Simulation summary

## orthorhombic ordered Si₀.₅Ge₀.₅ (Pmma), +3% biaxial strain in the (010) plane
Tersoff (force field) results
volume per atom: 22 Å³/atom

## monoclinic Tl₃Bi₃Se₂STe₃ (Cm)
OFR2 results
volume per atom: 31 Å³/atom

## cubic ZnLiP (F-43m)
PET-OMAD-S (machine-learned potential) results
volume per atom: 15 Å³/atom
lab value: volume = 16.08 Å³/atom (diffraction)

## tetragonal GaMnSi (I4/mmm), +2% biaxial strain in the (001) plane
DFT (LDA) results
volume per atom: 13 Å³/atom

## rhombohedral Sb₂S₂Se (R-3m), at 1 GPa
SevenNet-0+D3(BJ) (machine-learned potential) results
volume per atom: 24 Å³/atom

## SrCaCdAsP (Cmc21)
vdW-DF-cx results
volume per atom: 25 Å³/atom

## cubic SnCuLi₂ (F-43m)
DFT (PBEsol) results
volume per atom: 15 Å³/atom
lab value: volume = 15.49 Å³/atom (diffraction)

## PbLa2SnO6 (R3)
HSEsol+SOC results
volume per atom: 16 Å³/atom

## tetragonal Co₂NbTaGe₂ (P-4m2)
DFT (PBEsol) results
volume per atom: 15 Å³/atom

## trigonal NaKCsSb (P-3m1)
DFT (PBEsol) results
volume per atom: 40 Å³/atom

## monoclinic Pd₃Ti₂ (C2/m)
DFT (LDA) results
volume per atom: 14 Å³/atom
lab value: Pd3Ti2 (Cmcm): volume = 15.33 Å³/atom (diffraction)

## TiSi3C4 (Pmm2), +1% biaxial strain in the (001) plane
MS1 results
volume per atom: 11 Å³/atom

## Li4CdN2 (R-3m)
DFT (r2SCAN) results
volume per atom: 11 Å³/atom

## orthorhombic Mg₂SiO₄ (Cmc2₁), at 5 GPa
DFT (r2SCAN) results
volume per atom: 8 Å³/atom
lab value: Mg2SiO4 (Pnma) at ambient pressure: volume = 10.37 Å³/atom (298 K, diffraction)

## trigonal PtZrTiSe₆ (P312)
DFT (LDA) results
volume per atom: 22 Å³/atom

## hexagonal PdIr (P-6m2)
DFT (PBEsol) results
volume per atom: 14 Å³/atom